According to r2SCAN, CuAl2-type FeGe2 (uniaxial strain ∥ [100]: +2%) has a calculated energy band gap of 0.00 eV. Experimentally, unstrained FeGe2 (I4/mcm) has a band gap of 0 eV (metallic, no gap).